DFT results

We ran RS-DDH on beta-cristobalite O2Si (space group I-42d, No. 122) (+3% uniaxial strain parallel to [100]) and found that its calculated min. direct gap is 10.07 eV. When unstrained O2Si (P42/mnm) is measured, the optical gap is 8.75 eV (single crystal, 290 K, optical absorption threshold). We ran DFT (PBEsol) on Lu6S12W (space group R-3, No. 148) and found that its calculated min. direct gap is 0.607 eV.